Calculated properties

crystal	space group	theory	remark	formation enthalpy [eV/atom]	experiment
cubic Ge2In2O7	Fd-3m, #227	vdW-DF2	-	-1.7	-
KNa2PO3S	Cm	r2SCAN+D3(BJ)	doubtful: it includes the strain energy of another functional's geometry	-2.1	-
rhombohedral SSe2TeZn4	R3m, #160	r2SCAN+SOC	doubtful: it includes the strain energy of another functional's geometry	-0.5	-
monoclinic AlGaIn2O4	C2, #5	HSE06	doubtful: it includes the strain energy of another functional's geometry	-1.6	-
cubic AsPtSc	F-43m, #216	MACE-MPA-0 (machine-learned potential)	-	-1.1	-
BaNi3Ga2	P6/mmm	MACE-MPA-0 (machine-learned potential)	-	-0.3	-
monoclinic AsCaI2Mg3P	Pm, #6	LDA	-	-1.1	-
monoclinic GeMgO3	C2/m, #12	SCAN	doubtful: it includes the strain energy of another functional's geometry	-2.4	GeMgO3 (phase not stated): formation enthalpy -1208.3 kJ/mol (298 K)
tetragonal Au4Bi2GeS	I4/mmm, #139	r²SCAN	-	0.1	-
orthorhombic FrNbS2Se2Tl2	Fmm2, #42	PBEsol	-	-0.8	-
In3B3As4Sb2	P3m1	PBEsol	-	0.3	-
tetragonal HfO4Pt	I41md, #109	vdW-DF-C09	doubtful: it includes the strain energy of another functional's geometry	-2.2	-
B2 CoZr	-	PBEsol	not the ground state	-0.3	formation enthalpy -71.6 kJ/mol, or -0.371 eV/atom (298 K, direct synthesis calorimetry)
HfZr2Se6	P-31m	LDA	doubtful: it includes the strain energy of another functional's geometry	-1.3	-
AlGaAsSb	R3m	PET-OMAD-S (machine-learned potential)	-	-0.2	-
rhombohedral BaI6K2Sn	R3, #146	PBEsol	-	-1.4	-